Calculated properties

1. F5FeIn (Immm): r²SCAN+U volume per atom 15 Å³/atom
2. InBr (I41/amd): hybrid DFT (HSE06) calculated electronic band gap 1.4 eV; vs experimental value: InBr (Cmcm): band gap = 2.13 eV (single crystal, 2 K, wavelength-modulated absorption)
3. Mn2O6Sr (P-31m): DFT (r2SCAN) average spin moment per Mn atom including induced moments 1.99 Bohr magnetons
4. Al2CaCu3 (Cmcm): DFT (r2SCAN) reflectance at a wavelength of 450 nm 54 %, reflectance at a wavelength of 550 nm 60 %, reflectance at a wavelength of 633 nm 63 %, reflectance at a wavelength of 650 nm 62 %
5. AuFe2Pd2 (C2/m): DFT (r2SCAN) distance between nearest iron atoms 2.46 Å, first-neighbor distance r(Fe–Pd) 2.62 Å, first-neighbor distance r(Fe–Au) 2.71 Å
6. GaPdSc (Pnma): DFT (r2SCAN) bare intraband plasma frequency ħω_p 4.65 eV, minimum principal-axis bare plasma energy ħω_p,min 3.73 eV, lowest plasmon energy 13.26 eV, −ε_1/ε_2 at 633 nm 0.22, solar absorptance of an opaque sample 42 %, visible transmittance T_vis at a film thickness of 10 nm 34 %
7. LaNaO6Se2 (P21/c): r²SCAN shifted to the HSE06 gap direct absorption onset at α = 1 μm⁻¹ 5.34 eV, calculated absorption onset relative to the band gap 0.29 eV, direct absorption onset at α = 10 μm⁻¹ 5.80 eV, optical absorption coefficient for vertical transitions at a wavelength of 589 nm 0.00 per μm, ideal solar cell efficiency for a 0.5 μm thick absorber with direct absorption only 0.0 %
8. ordered AgGa0.75Al0.25 (C2/m): DFT (r2SCAN) Fermi-level DOS projected onto Ag 4d orbitals (per eV per Ag atom) 0.057, Fermi-level DOS projected onto Ga 4s orbitals (per eV per Ga atom) 0.12, Fermi-level DOS projected onto Ga 4p orbitals (per eV per Ga atom) 0.34, Fermi-level DOS projected onto Al 3p orbitals (per eV per Al atom) 0.30
9. pyrochlore dysprosium titanate: r²SCAN shifted to the HSE06 gap (remark: 4f levels left out) refractive index extrapolated to infinite wavelength 2.19, optical permittivity ε_opt 4.79, RI at 589 nm 2.25, Abbe number 24, direct absorption onset at α = 1 μm⁻¹ 4.50 eV, calculated absorption onset relative to the band gap 0.02 eV; vs experimental value: electronic permittivity = 5 (parameter of oscillator fit to infrared reflectivity)
10. CeInIr (P-62m): DFT (r2SCAN) largest on-site spin moment (sphere-integrated) 0.46 Bohr magnetons
11. BaLa2RuO7 (P21/c): hybrid DFT (HSE06) calculated smallest direct band-gap energy E_g,dir 1.31 eV
12. Ca3Be2(HPO4)2(PO4)2·4H2O (P21/c): DFT (r2SCAN) m_h* along c 6.0 mₑ, b-axis hole effective mass 25 mₑ
13. AgFrMgS2 (Cmme): r²SCAN+rVV10 conduction-band density-of-states effective mass 0.77 mₑ, effective density of states at the conduction band edge at 300 K 1.7e+19 per cm³, ΔE to next CB 0.32 eV, hole mass 0.79 mₑ, density of states effective mass of holes 2.2 mₑ, hole effective density of states (Nv) at 300 K 8e+19 per cm³
14. InMo3S3 (P63/m): DFT (r2SCAN) volume per atom 21 Å³/atom
15. Ba2LuCu3O6 (P4/mmm): DFT (r2SCAN) K_0 107 GPa
16. F9Mn2SnTl3 (P-3m1): r²SCAN+U Neel temperature 27 K, T_MF 45 K, Curie-Weiss temperature θ_CW -45 K, magnon bandwidth 4.6 meV, max. magnon speed 1.8 km/s